Computed values

DFT (PBEsol) run on B4 MgSe, +1% (0001) biaxial strain finished: electron effective mass m* = 0.19 mₑ
r2SCAN meta-GGA run on zinc-blende GaP (space group F-43m, No. 216), at 2 GPa finished: V/N = 20.1 Å³/atom; vs expt.: GaP (F-43m) at ambient pressure: volume = 20.24 Å³/atom (diffraction)
DFT (PBEsol) run on wurtzite MgTe finished: C33 = 56.22 GPa, C44 = 9.85 GPa, Poisson's ratio (Voigt–Reuss–Hill average) = 0.360, polycrystalline longitudinal sound velocity = 3.681 km/s, speed of sound (shear waves, polycrystal) = 1.719 km/s, θ_D from the mean sound velocity = 179.0 K
DFT (PBEsol) run on cubic Rb2S finished: softest optical mode frequency at q = 0 (negative if unstable) = 82.85 1/cm, direction-averaged lattice contribution to the thermal conductivity at 300 K = 2.628 W m-1 K-1, direction-averaged lattice contribution to the thermal conductivity at 300 K with every element isotopically pure = 2.644 W m-1 K-1
PET-OMat-S (machine-learned potential) run on In2AlN3 (space group I-4m2, No. 119), uniaxial strain ∥ [001]: +3.6%, transverse dimensions constant finished: E(ε) − E(0) = 10.63 meV/atom, longitudinal stress in uniaxial tension (+) or compression (−) = 6.682 GPa
DFT (PBEsol) run on HfGeO4 (space group I41md, No. 109) finished: V/N = 11.0 Å³/atom; vs expt.: HfGeO4 (I41/a): volume = 10.34 Å³/atom (diffraction)
GW (G₀W₀@PBE) run on cubic GaAs, [110], [001] shear strain component = +1.5% finished: calculated band gap = 1.15 eV; vs expt.: unstrained GaAs (F-43m): band gap = 1.42 eV (300 K)
DFT (PBEsol) run on hcp Cd (space group P63/mmc, No. 194), at 2 GPa finished: V/N = 20.5 Å³/atom; vs expt.: Cd (P63/mmc) at ambient pressure: volume = 21.59 Å³/atom (diffraction)
DFT (PBEsol) run on wurtzite CdSe (space group P63mc, No. 186) finished: V/N = 28.2 Å³/atom; vs expt.: volume = 28.05 Å³/atom (diffraction)
DFT (PBEsol) run on cubic Li3Sb, -1.6% (001) biaxial strain (remark: without LO-TO splitting) finished: highest phonon wavenumber at q = 0 (without LO–TO splitting) = 351 1/cm
DFT (PBEsol) run on ZnO (space group F-43m), -4.5% uniaxial strain along [111], other dimensions held finished: mean distance to the closest neighbouring atom = 1.941 angstrom, shortest O–neighbor distance in the first coordination shell = 1.941 angstrom, d_max from O to its first coordination shell = 1.947 angstrom
DFT (PBEsol) run on NiAs-type SnCu (space group P63/mmc), +2% uniaxial strain along [0001] finished: ρ(300 K) = 5.7 μΩ-cm
DFT (PBEsol) run on Be (space group P63/mmc) finished: lattice parameter along the a axis = 2.255 angstrom, lattice constant c = 3.557 angstrom, density = 1.910 g/cm^3, mean distance to the closest neighbouring atom = 2.204 angstrom; vs expt.: a = 2.286, c = 3.583 Å (hcp, 291 K), density = 1.848 g/cm³ (α, hexagonal, 293 K)
DFT (PBE) run on diamond cubic Sn finished: density of states within about 0.2 eV of the Fermi energy = 0.059 states/eV per atom
r2SCAN meta-GGA run on AgAl3 (space group I4/mmm, No. 139) finished: V/N = 16.5 Å³/atom
DFT (PBEsol) run on halite (NaCl), -0.8% [110] uniaxial strain finished: V/N = 21.8 Å³/atom; vs expt.: unstrained NaCl (Fm-3m): volume = 22.19 Å³/atom (diffraction)
PET-OMat-S (machine-learned potential) run on Ti2TaWN2 (space group P4mm, No. 99) finished: softest optical mode frequency at q = 0 (negative if unstable) = 74.00 1/cm
DFT-LDA run on TiW2 (space group P-3m1, No. 164) finished: calculated band gap = 0.00 eV
MEAM (force field) run on w-AlN, -0.75% (0001) biaxial strain finished: V/N = 10.4 Å³/atom; vs expt.: unstrained AlN (P63mc): volume = 10.43 Å³/atom (diffraction)
AM05 run on HgZn2S3 (space group P3m1, No. 156) finished: electron effective mass m* = 0.11 mₑ
DFT-LDA run on TaSiC2 (space group P3m1) finished: ΔH_f = 0.11 eV per atom
r2SCAN meta-GGA run on LiIn (space group Pm-3m, No. 221) (remark: doubtful) finished: ⟨v_F⟩ = 12.95 10⁵ m/s
r2SCAN meta-GGA run on InAl2PAs2 (space group I-4m2), -0.75% biaxial strain in the (001) plane finished: electron effective mass m* = 0.34 mₑ
r2SCAN meta-GGA run on body-centered cubic Mo, -1.6% (001) biaxial strain finished: V/N = 15.3 Å³/atom; vs expt.: unstrained Mo (Im-3m): volume = 15.58 Å³/atom (diffraction)
PBE0 run on ordered AlP0.5Sb0.5 (space group P-4m2, No. 115), +2.4% [110] uniaxial strain finished: calculated minimum direct band gap = 1.822 eV
r2SCAN meta-GGA run on InAuPdSn (space group P3m1) finished: V/N = 21.2 Å³/atom
rev-vdW-DF2 run on BN (space group P-6m2, No. 187), -1% (0001) biaxial strain finished: C11 = 940.8 GPa, C12 = 238.8 GPa, C13 = 4.87 GPa, C33 = 35.61 GPa, C44 = 0.10 GPa
PET-OMAD-S (machine-learned potential) run on CaCu2Si2 (space group I4/mmm, No. 139) finished: V/N = 15.7 Å³/atom; vs expt.: volume = 16.32 Å³/atom (diffraction)
PET-MAD-S 1.6 (machine-learned potential) run on ferroelectric NaNO2, [010], [100] shear strain component = +2.25% finished: E(ε) − E(0) = 0.350 meV/atom, shear stress τ = 0.274 GPa
DFT-LDA run on YAgSn (space group P63mc, No. 186) (remark: doubtful: it includes the strain energy of another functional's geometry) finished: ΔH_f = -0.70 eV per atom
DFT (PBEsol) run on rock-salt ScS (space group Fm-3m) finished: ΔH_f = -2.02 eV per atom; vs expt.: formation enthalpy = -413 kJ/mol, or -2.14 eV/atom (NaCl type, 298 K)
DFT (PBEsol) run on TiAgMoAl5 (space group P4/mmm, No. 123) finished: magnetic moment per atom = 0.08 μ_B/atom